formula	space group	system	theory	remark	result	expt.
Ta2VO6	P-31m	(11-20) surface, 10.3 Å film	PBEsol+DMFT	-	maximum long-time d-shell magnetic moment in the paramagnetic phase 2.943 Bohr magnetons; largest equal-time local magnetic moment of any d shell 3.026 Bohr magnetons	-
Be2 N2 Sr1	I4/mcm, no. 140	-	SG4	-	computed energy band gap 1.9 eV	-
ordered In0.25Ga0.75P0.75Sb0.25	P3m1, no. 156	(11-20) slab, 10.1 Å thick film	HSE06	-	VBM depth below vacuum 5.2 eV	-
Cl6 Mg1 Mn2	C2/m, no. 12	neutral copper interstitial defect, 36-atom simulation cell, with respect to the elemental phases	r2SCAN	not the ground state; doubtful: it includes the strain energy of another functional's geometry	defect formation enthalpy ΔHf 2.8 eV	-
YB6	Pm-3m	Bi substituting for Y, 1 in 8	r2SCAN	-	cell length a 4.103 Å; average distance from the impurity site to the 24 nearest atoms 3.027 Å; relative change in volume per atom 1.054 %	-
Cu4 Ni2 Pt1	R3m, no. 160	substitutional cobalt on the copper site (next to 6 Cu, 3 Ni and 3 Pt), x_Co = 25%	PBEsol	doubtful	spin polarisation near the Fermi level -41.76 %; net spin magnetic moment per cell 2.571 Bohr magnetons	-
Ba2ZrTaO6	Fm-3m	-	r2SCAN	-	volume per atom 14 Å^3/atom	-
HfZr2S6	-	Sb substituting for Hf in a sheet, 1 in 4	LDA	doubtful: the k-mesh, or the interpolation on it, may be too coarse	net spin magnetic moment per cell 0.001 Bohr magnetons; largest atomic spin magnetic moment 0.000 Bohr magnetons	-
Ir7 Nb5	Pmm2, no. 25	neutral niobium-site vacancy (site 3 of 3), 24-site supercell, μ_Ir at the Ir-rich limit	r2SCAN	-	defect formation enthalpy ΔHf 1.9 eV	-
Zr2TiN2	C2/m	neutral Ti-on-Zr antisite (4-fold site), 30-atom cell, from the pure elements	PBEsol	-	defect formation enthalpy ΔHf 0.2 eV	-
Ca1 H4 Pt1	Immm, no. 71	-	HSE06	-	computed direct band gap 2.537 eV; hole effective mass mh* harmonically averaged over directions 0.627 m₀	-
Nb4 W3	-	(0001) thin film, t_film ≈ 13 Å, surface ∥ parent {111}_cubic, outermost W → V	vdW-DF-cx	-	density of electronic states g(E) within roughly 0.2 eV on either side of the Fermi level 0.900 states/eV per atom; spin polarisation near the Fermi level 2.21 %; largest atomic spin magnetic moment 0.801 Bohr magnetons	-
Ag1 I1 Te1	C2/m, no. 12	(010) slab, 10.5 Å thick film	HSE06	-	computed energy band gap 0.0 eV	-
ilmenite LN	-	substitutional germanium on the lithium site, 1 out of 8	B3LYP	-	computed maximum gap around the Fermi energy 2.704 eV; computed occupied-unoccupied gap 0.000 eV; net spin magnetic moment per cell 1 Bohr magnetons; largest atomic spin magnetic moment 0.133 Bohr magnetons	undoped LiNbO3 (R3c): optical gap 3.78 eV (single crystal, indirect, non-reduced crystal, optical absorption)
Bi3 In1 Se6	Cmc21, no. 36	(100) slab, 11.5 Å thick film	PBEsol+D3(BJ)	doubtful: it includes the strain energy of another functional's geometry	surface energy γ 0.8 J/m2	-
Ni1 Pd1 Sb1	F-43m, no. 216	-	TM	doubtful: it includes the strain energy of another functional's geometry	E_form -0.2 eV/atom	-
Cd1 O6 Sr2 Te1	C2/m, no. 12	-	RS-DDH+SOC	-	computed maximum gap around the Fermi energy 4.268 eV; computed occupied-unoccupied gap 4.268 eV	Cd1 O6 Sr2 Te1 (P21/c): band gap 3.8 eV (powder, diffuse reflectance)
Co2 Fe3 Mn1 Ni4	Pmm2, no. 25	-	HSE06	doubtful: it relaxed to a cell whose proportions differ from the given one's by over 8%	density of electronic states g(E) within roughly 0.4 eV on either side of the Fermi level 0.297 states/eV per atom; spin polarisation near the Fermi level -30.05 %; largest atomic spin magnetic moment 3.989 Bohr magnetons; MnFe5Ni4–MnCo5Ni4 mixing energy (Pmmm endmembers as reference) -20.15 meV atom⁻¹	-
As2 Ba1 Pt2	I4/mmm, no. 139	(100) slab, 6.7 Å thick film	r2SCAN	-	workfunction 3.8 eV	-
Sc8C5	C2/m	-	LDA	-	density of electronic states g(E) within roughly 0.4 eV on either side of the Fermi level 0.665 states/eV per atom	-
Au1 Ir2 Te4	Fd-3m, no. 227	neutral tellurium-site vacancy, cell size N_atoms = 56	r2SCAN	-	average outward breathing displacement of the defect's nearest neighbours 0.177 Å; maximum atomic displacement in the host lattice 0.453 Å	-
H1 Lu1 O1 Se1	P21/m, no. 11	(100) slab, 15.2 Å thick film	optPBE-vdW	-	VBM depth below vacuum 5.3 eV	-
Zr2TiVN4	R3m	(11-20) surface, 4.6 Å film	PBEsol	-	workfunction 3.2 eV	-
chromium monoboride	Cmcm, no. 63	(100) slab, 7.2 Å thick film	r2SCAN+SOC	doubtful	workfunction 4.5 eV	CrB (Cmcm): work function 3.03 eV (298 K)
Ge3 La4	I-43d, no. 220	neutral hydrogen interstitial defect, 28-site supercell, μ_La at the La-rich limit	SevenNet-0 (machine-learned potential)	-	defect formation enthalpy ΔHf -0.7 eV	-
MgTiZn6	P4/mmm	Cd substituting for Mg, 1 in 4	HSE06	doubtful: it relaxed to a cell whose proportions differ from the given one's by over 8%	substitutional energy 0.3 eV	-
Ag2 Ca1 Mg4	P42/mnm, no. 136	(001) slab, 9.1 Å thick film	LDA	doubtful: it includes the strain energy of another functional's geometry	surface energy γ 1.0 J/m2	-
AgAl	Fmm2	Au substituting for Ag (site 2 of 4), 1 in 12	LDA	-	density of electronic states g(E) within roughly 0.4 eV on either side of the Fermi level 0.349 states/eV per atom	-
Mo1 Si6 Ta1 W1	I4mm, no. 107	neutral tantalum on the tungsten site, 36-atom simulation cell, with respect to the elemental phases	PBEsol	-	defect formation enthalpy ΔHf -0.2 eV	-
Rb1 Sb2 Tl1 Zn2	P-3m1, no. 164	neutral thallium on the rubidium site, cell size N_atoms = 24	B3LYP	-	computed maximum gap around the Fermi energy 1.419 eV; computed occupied-unoccupied gap 1.419 eV	-
Sr2TeH2	I4/mmm	-	PET-OMAD-S+D3(BJ) (machine-learned potential)	-	E_form -1.1 eV/atom	-
RbH4VO2F4	C2/c	-	sX-LDA	doubtful	computed maximum gap around the Fermi energy 5.047 eV	-